First-principles data

Experiment gives MgWO4 (P2/c) a volume of 10.98 Å³/atom (diffraction). When wolframite-type MgWO4 (space group P2/c, #13) is calculated with r2SCAN+rVV10, the mean atomic volume is 11 Å3/atom.
We ran HSE06+D3 on ZrSnO3 (space group R-3, #148) and found that its mean atomic volume is 17 Å3/atom.
We ran r2SCAN on Li3Ca2Ni3N3 (space group P-62m) and found that its mean atomic volume is 15 Å3/atom.
When Zn5TeSe4 (space group I-4m2) is calculated with r2SCAN+rVV10, the mean atomic volume is 24 Å3/atom.
We ran r2SCAN+U on CuV5O12 (space group C2) and found that its mean atomic volume is 13 Å3/atom.
When Fe2Co13 (space group I4/mmm, #139) is calculated with r2SCAN, the mean atomic volume is 11 Å3/atom.
We ran r2SCAN on Ga2IrO6 (space group Pnnm, #58) and found that its mean atomic volume is 11 Å3/atom.
We ran r2SCAN on Ga2Al4O9 (space group P-3c1, #165) and found that its mean atomic volume is 9 Å3/atom.
When Hf5ZrN5 (space group C2/m, #12) is calculated with r2SCAN, the mean atomic volume is 13 Å3/atom.
When Sb3AsTe3 (space group P21/m, #11) is calculated with r2SCAN+rVV10, the mean atomic volume is 31 Å3/atom.
We ran HSE06 on pyrochlore Lu2V2O7 and found that its mean atomic volume is 11 Å3/atom.
When PrMn2Si2C (space group P4/mmm) is calculated with r2SCAN, the mean atomic volume is 15 Å3/atom.
When Mg3WN4 (space group Pmn21, #31) is calculated with r2SCAN, the mean atomic volume is 13 Å3/atom.
Measurements on CaTiO3 (Pnma) find a volume of 11.17 Å³/atom (diffraction). When perovskite CaTiO3 (space group Pnma, #62) is calculated with HSE06, the mean atomic volume is 11 Å3/atom.
We ran r2SCAN on CaNi4O8 (space group R-3m, #166) and found that its mean atomic volume is 12 Å3/atom.
When KCu2Cl3 (space group Immm, #71) is calculated with r2SCAN+rVV10, the mean atomic volume is 21 Å3/atom.